[PET-OMAD-S (machine-learned potential)] Co3NiSi8 (space group Cmmm), -1% biaxial strain in the (010) plane: volume = 12.4 A^3/atom
[GFN1-xTB (tight binding)] trigonal AsGa2P (space group P3m1, No. 156), biaxially strained by -3% in the (0001) plane: volume = 22.1 A^3/atom
[PBEsol] monoclinic Al4CuRu (space group P21/m, No. 11), +1.5% uniaxial strain parallel to [001]: volume = 16.0 A^3/atom
[MACE-MPA-0 (machine-learned potential)] tetragonal Mg4O5Zn (space group I4/m, No. 87): volume = 9.7 A^3/atom
[EAM (force field)] Cu3Al5 (space group Pmm2), -2.25% uniaxial strain along [001]: volume = 13.4 A^3/atom
[PBE+U] orthorhombic CdF7FeNa2 (space group Imma, No. 74): volume = 14.8 A^3/atom
[PBE] B2 CuSc: volume = 17.3 A^3/atom; vs experimental value: volume = 17.26 Å³/atom (diffraction)
[PET-OMat-S+D3(BJ) (machine-learned potential)] wurtzite AlSb: volume = 29.2 A^3/atom; vs experimental value: AlSb (F-43m): volume = 28.86 Å³/atom (diffraction)
[AM05] cubic perovskite Br3CsPb, biaxially strained by +1% in the (111) plane: volume = 42.3 A^3/atom; vs experimental value: unstrained Br3CsPb (Pm-3m): volume = 40.45 Å³/atom (diffraction)
[PBE+U] Ca4Ni6MoO16 (space group Fmm2): volume = 16.7 A^3/atom
[PET-MAD-S 1.6 (machine-learned potential)] cubic AgCdMg2 (space group Fm-3m, No. 225), at a pressure of 8 GPa: volume = 17.2 A^3/atom
[SevenNet-l3i5 (machine-learned potential)] hexagonal AsPZn3 (space group P-6m2, No. 187): volume = 20.6 A^3/atom